| Compound | Space group | Case | experiment | Method | Remark | Result |
|---|---|---|---|---|---|---|
| ordered AlAs<sub>0.875</sub>Sb<sub>0.125</sub> | No. 146 | - | - | TASK | - | average electron effective mass 0.16 m₀ |
| SrOs<sub>2</sub>O<sub>6</sub> | No. 193 | - | - | r2SCANh | doubtful | calculated minimum vertical band gap 0.481 eV |
| Ca2Li4Zn3Ga | P-4m2 | - | - | MACE-MPA-0 (machine-learned potential) | - | enthalpy of formation -0.15 eV/atom |
| TlNa<sub>4</sub>Cl<sub>5</sub> | No. 71 | - | - | HSE06 hybrid DFT | - | calculated band-gap energy 4.01 eV |
| Al<sub>2</sub>PbZrO<sub>6</sub> | No. 146 | 100% unlike-species pairs, R3 ordering | - | DFT (PBEsol) | - | V/N 10.7 Å^3/atom |
| Ti<sub>2</sub>MoCo | No. 225 | - | - | PBEsol+DMFT | - | largest long-lived d-shell local moment in the paramagnetic state 0.148 Bohr magnetons; max. instantaneous d moment 1.708 Bohr magnetons; ratio of the quasiparticle effective mass to the band mass 1.217 |
| CsAuTeSe<sub>2</sub> | No. 15 | - | - | PBEsol+D3(BJ) | doubtful: it includes the strain energy of another functional's geometry | enthalpy of formation -0.40 eV/atom |
| UTcC2 | Pnma | - | - | HSE06 hybrid DFT | - | calculated band-gap energy 0.00 eV |
| Mo<sub>2</sub>V<sub>2</sub>C<sub>3</sub> | No. 160 | 8 GPa | - | DFT (PBEsol) | - | V/N 10.0 Å^3/atom |
| ZnInGeN<sub>3</sub> | No. 9 | - | - | PET-OMAD-S (machine-learned potential) | - | lowest zone-centre optic mode frequency (negative when imaginary) 102.9 1/cm |
| gold (Au) | - | biaxially strained by +0.75% in the (111) plane | - | rSCAN | doubtful | strain energy per atom 0.192 meV atom⁻¹ |
| PuPt<sub>2</sub>Si<sub>2</sub> | No. 129 | - | - | HSE06 hybrid DFT | not the ground state | calculated band-gap energy 0.00 eV |
| MnWB | No. 127 | fixed MoWB cell | - | PBEsol+DMFT | - | largest long-lived d-shell local moment in the paramagnetic state 1.347 Bohr magnetons; max. instantaneous d moment 2.402 Bohr magnetons; ratio of the quasiparticle effective mass to the band mass 2.336 |
| SrPd<sub>3</sub>Au<sub>2</sub> | No. 191 | - | - | PET-OMat-S (machine-learned potential) | without LO-TO splitting | highest optical phonon frequency at Γ 213 1/cm |
| copper(II) chloride (CuCl<sub>2</sub>) | No. 14 | - | CuCl2 (monoclinic layered, C2/m): ordered moment = 0.5 μB (for Cu, 2 K, neutron powder diffraction) | optPBE-vdW | - | Hill-averaged shear modulus G<sub>H</sub> 10.39 GPa; VRH-averaged elastic modulus E 26.68 GPa; largest local spin magnetic moment μ<sub>spin</sub> 0.495 Bohr magnetons; Voigt-Reuss-Hill Poisson ratio ν<sub>VRH</sub> 0.284 |
| Sn<sub>3</sub>S<sub>2</sub>Se<sub>2</sub>Te<sub>2</sub> | No. 156 | 0% unlike-species pairs, P3m1 ordering | - | HSE06+D3(BJ) | doubtful: it includes the strain energy of another functional's geometry | enthalpy of formation -0.33 eV/atom |
| ordered CsK<sub>0.5</sub>Rb<sub>0.5</sub>Te<sub>3</sub> | No. 8 | - | - | DFT (PBEsol) | - | calculated minimum vertical band gap 0.580 eV |
| HfZr3S6Se2 | R-3m | - | - | r2SCANh | - | V/N 24.2 Å^3/atom |
| C<sub>18</sub>H<sub>8</sub>N<sub>4</sub>O<sub>2</sub> | No. 14 | 4 GPa | C18H8N4O2 (P21/c) at ambient pressure: volume = 10.16 Å³/atom (296 K, diffraction) | HSE06+D3(BJ) | - | V/N 8.4 Å^3/atom |
| Ag<sub>2</sub>SnSe<sub>2</sub>Te | No. 36 | 0.5 GPa | - | DFT (PBEsol) | - | lattice constant a 12.69 Å; cell length b 7.492 Å; unit-cell edge length c 7.168 Å; mass density 6.042 g/cc; mean NN distance 2.585 Å |
| YV<sub>2</sub>Ru<sub>3</sub> | No. 123 | 12 GPa | - | DFT (PBEsol) | - | V/N 14.3 Å^3/atom |
| TaMo<sub>2</sub>W<sub>3</sub>Al<sub>2</sub> | No. 5 | -1.5% biaxial strain parallel to (001), zero out-of-plane strain | - | DFT (PBEsol) | - | D(E) averaged from about 0.2 eV below to about 0.2 eV above E<sub>F</sub> 0.285 states/eV per atom; strain energy per atom 14.12 meV atom⁻¹; direction-averaged in-plane stress σ<sub>ip</sub> (positive for tension) -9.947 GPa |
| Co<sub>3</sub>Ag<sub>6</sub>Sn<sub>2</sub>Bi | No. 156 | - | - | DFT (PBEsol) | - | V/N 17.0 Å^3/atom |
| Y<sub>2</sub>Pt<sub>6</sub>Al | No. 12 | biaxially strained by -1.5% in the (001) plane | - | r2SCAN meta-GGA | - | V/N 17.7 Å^3/atom |
| Hf4InGa | Cmmm | - | - | PET-MAD-S 1.6 (machine-learned potential) | - | V/N 20.8 Å^3/atom |
| Co<sub>2</sub>InAg<sub>3</sub>Al<sub>4</sub> | No. 38 | - | - | r2SCAN meta-GGA | - | V/N 15.1 Å^3/atom |
| AuPd<sub>2</sub>CuSn<sub>2</sub> | No. 156 | uniaxial strain ε = -0.5% along [1-100] | - | r2SCAN+D3(BJ)+SOC | - | V/N 16.7 Å^3/atom |
| C<sub>2</sub>H<sub>6</sub>Zn | No. 14 | 8 GPa | - | MACE-MPA-0+D3(BJ) (machine-learned potential) | doubtful: it relaxed to a cell whose proportions differ from the given one's by over 8%; without LO-TO splitting | highest optical phonon frequency at Γ 3070 1/cm |
| PtNi<sub>2</sub>CuRu<sub>4</sub> | No. 99 | - | - | MACE-MPA-0 (machine-learned potential) | - | lowest zone-centre optic mode frequency (negative when imaginary) 67.18 1/cm |
| ordered Cd<sub>0.5</sub>Zn<sub>0.5</sub>S<sub>0.5</sub>Se<sub>0.5</sub> | No. 186 | - | - | BEEF-vdW | - | V/N 25.3 Å^3/atom |
| SrAuP | I-4m2 | - | - | DFT (PBEsol) | - | lowest zone-centre optic mode frequency (negative when imaginary) 58.17 1/cm |
| FeNi9Cu2 | P4/mmm | - | - | DFT (PBEsol) | - | V/N 10.6 Å^3/atom |